Computed values

AsBaFZn (P4/nmm) by r2SCAN meta-GGA => formation energy from the elements -2.12 eV atom⁻¹
InS (P63/mmc) by HSE06 hybrid DFT => calculated E_g (direct) 1.63 eV; vs expt.: InS (orthorhombic, Pnnm): smallest direct gap = 2.58 eV (single crystal, 10 K, optical absorption)
Ti2Rh5Sn (Pbam) by r2SCAN meta-GGA => crystal density 10.24 g/cc, energy relative to the most stable decomposition products -63 meV/atom, E_coh per atom 5.75 eV atom⁻¹, DOS at E_F 0.38 per eV per atom
La2MgSi2 (P4/mbm) by r2SCAN meta-GGA => average energy of a set of vacancies 2.07 eV